DFT results

* InGaS$_3$(010) surface (space group Cm), film thickness 5.7 Å: GGA-PBE ionisation energy 6.00 eV
* Zn$_6$S$_4$SeTe (space group P3m1), neutral sulfur monovacancy (site 2 of 4), supercell size: 36 atoms: GGA-PBEsol mean radial displacement of the defect's first coordination shell (positive outward) -0.063 Å, max. displacement of host atoms 0.749 Å
* Ta$_2$W$_2$CN$_3$ (space group Imm2): PET-OMat-S (machine-learned potential) E$_{form}$ -0.67 eV per atom
* In$_2$TeSe (space group C2/m), sheet, 1-layer: revTPSS (remark: doubtful: it includes the strain energy of another functional's geometry) E$_{form}$ -0.33 eV per atom
* FeCoPtNi (space group Pmmm): LDA (remark: doubtful: it includes the strain energy of another functional's geometry) E$_{form}$ -0.10 eV per atom
* hcp palladium(10$\bar{1}$0) surface (space group P6$_3$/mmc), film thickness 19.2 Å: PET-OMat-S (machine-learned potential) surface energy per unit area 1.28 J m-2; vs measured: Pd (fcc, Fm-3m): mean surface energy = 2.1 J/m²
* Pb$_5$S$_3$Se$_2$(11$\bar{2}$0) surface (space group R$\bar{3}$m), film thickness 8.5 Å: GGA-PBEsol mean nearest-neighbour (NN) spacing 2.765 Å, film thickness (nucleus to nucleus) 6.373 Å, closest atom–atom distance 2.722 Å
* Pb4S2SeTe (space group R3m), (11-20) surface, 6.6 Å film: GGA-PBE ionisation energy 4.62 eV
* WMo2 (space group Fmmm), (001) surface, 20.0 Å film: LDA (VWN) density of states within about 0.2 eV of the Fermi energy 0.730 states/eV per atom
* WGeSi (space group C2/m), (001) surface, 18.3 Å film: WC density of states within about 0.2 eV of the Fermi energy 0.370 states/eV per atom
* rutile VO2 (space group P42/mnm): GGA-PBEsol density of states within about 0.2 eV of the Fermi energy 0.498 states/eV per atom, spin polarisation of the electronic states near the Fermi level 86.75 %, largest on-site spin moment 1.001 μ_B
* HfZrO$_4$ (hafnium zirconate) (space group I4$_1$/a), yttrium substituting for zirconium, site fraction 1/4: GGA-PBEsol (remark: doubtful) net spin magnetic moment per cell 0.339 μ_B, largest on-site spin moment 0.048 μ_B
* K5Cl3Br2 (space group R-3m), (11-20) surface, 6.8 Å film: AM05 (remark: doubtful: it includes the strain energy of another functional's geometry) surface energy per unit area 0.25 J m-2
* InGaNAs (space group P3m1): GGA-PBEsol lowest ω$_{opt}$(Γ) (< 0 if imaginary) 67.25 cm⁻¹
* YIn$_2$Cu$_3$O$_6$(010) surface (space group C2/m), film thickness 10.1 Å: GGA-PBEsol conduction band minimum below the vacuum level 3.83 eV
* Hf$_4$C$_3$N(11$\bar{2}$0) surface (space group R$\bar{3}$m), film thickness 4.9 Å: LDA density of states within about 0.2 eV of the Fermi energy 0.506 states/eV per atom
* Mg2AlIn (space group P2/m), Sn substituting for Al, 1 in 8: GGA-PBEsol unit-cell parameter a 5.138 Å, b 3.213 Å, lattice constant c 5.557 Å, mean dopant–neighbour distance over the 12 closest atoms 3.181 Å, relative change in mean atomic volume 1.255 %
* thortveitite-type indium pyrosilicate: MACE-MPA-0 (machine-learned potential) mean atomic volume 12.4 A^3/atom; vs measured: volume = 11.89 Å³/atom (300 K, diffraction)
* ThTi$_2$O$_6$ (thorium titanate) (space group C2/c), manganese substituting for titanium, site fraction 1/8: GGA-PBEsol net spin magnetic moment per cell 3 μ_B, largest on-site spin moment 2.331 μ_B
* ZnSnP$_2$ (zinc tin diphosphide) (space group P$\bar{4}$m2), neutral tin monovacancy, 32-site supercell, all Δμ = 0 relative to the elemental phases: GGA-PBE energy of formation 4.41 eV
* InN (indium mononitride) (space group F$\bar{4}$3m), (110) face, film thickness 14.3 Å: GGA-PBE mean nearest-neighbour (NN) spacing 2.156 Å, film thickness (nucleus to nucleus) 12.61 Å, closest atom–atom distance 2.084 Å
* Sn (space group Fm-3m), (110) surface, 6.8 Å film: r²SCAN WF 4.15 eV; vs measured: Sn (phase not stated): work function = 4.42 eV (polycrystal, not well substantiated, contact potential difference)
* GeSiO$_4$ (space group Cmmm): rigid-ion Morse (force field) mean atomic volume 8.9 A^3/atom
* AuInSeTe (space group R3m), (11-20) surface, 6.8 Å film: GGA-PBE mean nearest-neighbour (NN) spacing 2.652 Å, film thickness (nucleus to nucleus) 5.350 Å, closest atom–atom distance 2.615 Å
* SnSi$_4$C$_3$Ge$_2$ (space group Cm), boron substituting for carbon (site 1 of 3), dopant: B, 16.7%: WC density of states within about 0.4 eV of the Fermi energy 0.188 states/eV per atom
* ZnI$_2$ (zinc(II) iodide) (space group P4$_2$/nmc), sheet, 1-layer: LDA ionisation energy 6.04 eV
* Sn$_2$S$_3$Te (space group Ima2), bismuth substituting for tin (next to 4 S and 2 Te), dopant: Bi, 25%: GGA-PBEsol unit-cell parameter a 7.490 Å, b 11.20 Å, lattice constant c 7.425 Å, mean dopant–neighbour distance over the 6 closest atoms 2.874 Å, relative change in mean atomic volume 3.075 %
* Ni4GeSi3 (space group Pmm2): PET-OMat-S (machine-learned potential) bulk modulus B$_0$ 162 GPa
* GaSb (gallium(III) antimonide), (110) face, film thickness 8.6 Å: LDA ionisation energy 4.70 eV; vs measured: ionisation energy = 4.79 eV (single crystal, (110) face, 1x1 surface)
* InVO3 (space group Pnma), (001) surface, 10.4 Å film: GGA-PBEsol mean nearest-neighbour (NN) spacing 1.958 Å, film thickness (nucleus to nucleus) 10.18 Å, closest atom–atom distance 1.784 Å
* In$_6$AlAs$_4$Sb$_3$ (space group Imm2): PET-OMat-S (machine-learned potential) bulk modulus B$_0$ 44 GPa
* monoclinic trinickel tetraselenide(001) surface, film thickness 15.8 Å: BLYP density of states within about 0.2 eV of the Fermi energy 0.684 states/eV per atom